Simulation summary

| crystal | space group | system | theory | remark | result | measured |
|---|---|---|---|---|---|---|
| monoclinic ordered Ga0.125Al0.875N | Cm, no. 8 | - | DFT-HSE06 | - | smallest HSE06 direct gap between the first and second conduction bands near the band edge (up to 5 eV) 0.91 eV | - |
| cubic Ti4Sb3 | I-43d, no. 220 | (110)-oriented surface | DFT-r2SCAN | - | work function φ 3.62 eV | - |
| spinel MgY2S4 | - | - | DFT-r2SCAN | - | volume 24.6 A^3/atom | - |
| monoclinic TiHfSi4O12 | C2, no. 5 | - | DFT-HSE06 | - | theoretical E_gap 5.31 eV | - |
| Cr9CoB6 | I4/m | - | DFT-r2SCAN | - | B0 206 GPa | - |
| tetragonal Mn2ThSi2 | I4/mmm, no. 139 | (116)-oriented surface | DFT-r2SCAN | - | E_surf 1.60 J/m2 | - |
| monoclinic AlAgP2S6 | C2, no. 5 | - | r²SCAN+rVV10 | - | ε_STH − ε_VBM 0.31 eV; self-trapping energy for holes 0.01 eV | - |
| tetragonal Tc5Si3 | I4/mcm, no. 140 | (100)-oriented surface | DFT-PBEsol | - | E_surf 2.47 J/m2 | - |
| rhombohedral BaSiF6 (barium silicofluoride) | R-3m, no. 166 | - | DFT-r2SCAN | - | ΔEf -3.84 eV/atom | formation enthalpy = -2894 kJ/mol (298 K) |
| orthorhombic AlYGe | Cmcm, no. 63 | (130)-oriented surface | RPBE | - | O adsorption energy (RPBE) -1.628 eV | - |
| tetragonal Ag3RhMg4 | P4/mmm, no. 123 | compare: elements | DFT-PBEsol | - | V0 (PBEsol) 16.86 A^3/atom; formation energy calculated with the PBEsol functional -0.303 eV/atom | - |
| trigonal Sr3ZnTa2O9 (strontium zinc tantalate) | P-3m1, no. 164 | - | DFT-r2SCAN | - | net magnetic moment μ 0.00 μB per atom | - |
| triclinic Li4P2O7 (tetralithium pyrophosphate) | P-1, no. 2 | (010)-oriented surface | the study of adsorption in HSE06+D4 (starting from r²SCAN's structures) | - | adsorption energy E_ads of H2O calculated using HSE06 with the D4 dispersion correction -0.73 eV; adsorption energy E_ads of NH3 calculated using HSE06 with the D4 dispersion correction -0.75 eV; E_ads(H2O) − E_ads(NH3) (HSE06+D4) 0.02 eV | - |
| triclinic Bi2Cs2O5 | P1, no. 1 | (011)-oriented surface | DFT-r2SCAN | may be polar | E_surf 0.26 J/m2 | - |
| monoclinic CuNa4TeO6 | P2/c, no. 13 | - | DFT-r2SCAN | the magnetic order is undecided | maximum atomic magnetic moment μ_max 0.66 Bohr magnetons; saturation magnetisation μ_0M_s 0.08 T; magnetic energy difference ΔE = E_other − EFM (lowest-energy other order) -1 meV per magnetic atom | - |
| rhombohedral BaCo2(AsO4)2 (BCAO) | R-3, no. 148 | - | DFT-r2SCAN | - | volume 13.1 A^3/atom | volume = 13.08 Å³/atom (293 K, diffraction) |
| HoCoNi | Imma | (011) surface | DFT-r2SCAN | - | H2O adsorption energy (r2SCAN) -0.94 eV; NH3 adsorption energy (r2SCAN) -1.02 eV; ΔEad(H2O) − ΔEad(NH3) from DFT with r²SCAN 0.076 eV | - |
| trigonal Hf9S17 | P3m1, no. 156 | - | DFT-r2SCAN | - | volume 24.2 A^3/atom | - |
| orthorhombic ZrLu2O5 | Cmcm, no. 63 | - | DFT-r2SCAN | - | theoretical minimum direct band gap 4.71 eV | - |
| tetragonal BeZn4S5 | I-4m2, no. 119 | - | DFT-HSE06 | - | net magnetic moment μ 0.00 μB per atom | - |
| cubic TlHgY2 | Fm-3m, no. 225 | (211)-oriented surface | DFT-r2SCAN | - | E_surf 1.00 J/m2 | - |
| Zr5Sb3S | P63/mcm | - | DFT-r2SCAN | - | net magnetic moment μ 0.00 μB per atom | - |
| Mg2InTaO6 | R3 | - | a hybrid's calculation of manganese's light (HSE06 ΔSCF on r²SCAN+U's structure, scaled to measurement) | - | luminescence energy of divalent manganese 1.834 eV | - |
| monoclinic InZn3Ni6 | P21/m, no. 11 | - | r²SCAN+rVV10 | - | B0 178 GPa | - |
| monoclinic Pd6Mg5Y | P2/m, no. 10 | - | DFT-r2SCAN | - | ΔEf -0.73 eV/atom | - |
| Sr2Zn5Si3 | P4mm | (113) surface | DFT-r2SCAN | - | E_surf 1.00 J/m2 | - |
| Pr3Ni4Ga4 | I-43m | (211) surface | RPBE | - | RPBE E_ads(N2, molecular) -0.62 eV | - |
| tetragonal ScGeO | P4/nmm, no. 129 | - | DFT-r2SCAN | - | volume 15.6 A^3/atom | - |
| monoclinic Zn3TeS2 | Cc, no. 9 | - | DFT-r2SCAN | - | optical dielectric constant calculated with r2SCAN 6.35 | - |
| monoclinic C3H4O2N2 | C2/c, no. 15 | - | a fit to the RPA's screening (on r²SCAN's bands) | - | screening parameter μ 1.39 Å⁻¹ | - |
| triclinic Mg3Al4Hf(HPO4)4(PO4)4·8H2O | P1, no. 1 | - | DFT-HSE06 | - | theoretical E_gap 2.75 eV | - |
| tetragonal LuGa3N20O56 | I-4, no. 82 | - | HSE06+D3 | - | volume 13.3 A^3/atom | - |